Simulation summary

We ran r²SCAN on monoclinic RbCuPdSe<sub>5</sub> [P2<sub>1</sub>/m, #11] and found that its calculated bandgap is 1.13 eV.

We ran HSE06 on spinel titanium disulphide and found that its calculated bandgap is 0.20 eV. Experiment gives TiS2 (CdI2 type, P-3m1) a band gap of 0.3 eV (single crystal).

We ran HSE06 on trigonal SrMgSbH [P3m1, #156] and found that its calculated bandgap is 2.04 eV.

When Na2BaH3Cl [I4mm] is calculated with rev-vdW-DF2, the calculated bandgap is 2.46 eV.

We ran DD-r2SCANH with spin-orbit coupling on Ga3SbP2 [Imm2] and found that its calculated bandgap is 1.38 eV. When Ga3SbP2 (alloy, F-43m) is measured, the band gap is 1.65 eV (film).

We ran r2SCAN+U on orthorhombic potassium trifluoroferrate(II) (KFeF<sub>3</sub>) [Cmmm, #65] and found that its calculated bandgap is 3.23 eV.

We ran HSE06 on tetragonal CsBrF [I4/mmm, #139] and found that its calculated bandgap is 3.85 eV.

When monoclinic ScSeBr [P2<sub>1</sub>/m, #11] is calculated with HSE06+D3, the calculated bandgap is 2.71 eV.